Simulation summary

crystal & space group & system & functional & calculated energy gap [eV] & experiment \\
\hline
SrCaCo2O5 & Pmmm & - & r²SCAN+rVV10 & 0.00 & - \\
tetragonal S₂Si & I4̄2d & on the lattice of GeS2 & HSE06 & 3.97 & - \\
trigonal ordered Ge₀.₇₅Si₀.₂₅ & P3m1 & -0.75% biaxial strain in the (0001) plane & LDA & 0.30 & - \\
monoclinic InTe₃Y & Cc & - & HSE06@PBE & 1.29 & - \\
orthorhombic CoF₄Pd & Cmmm & on the lattice of CoNiF4 & PBE & 0.00 & - \\
t-O₂Zr & - & +2% uniaxial strain along [110] & GW (G0W0@PBE) & 5.29 & unstrained O2Zr (tetragonal, P42/nmc): band gap 5.8 eV \\
tetragonal Br₆CsNaPb₂ & P4/mmm & at 1 GPa & HSEsol & 2.02 & - \\
hexagonal NbS₂ & P6₃/mmc & at 8 GPa & SCAN & 0.00 & NbS2 (P63/mmc) at ambient pressure: band gap 0 eV (a metal, no gap) \\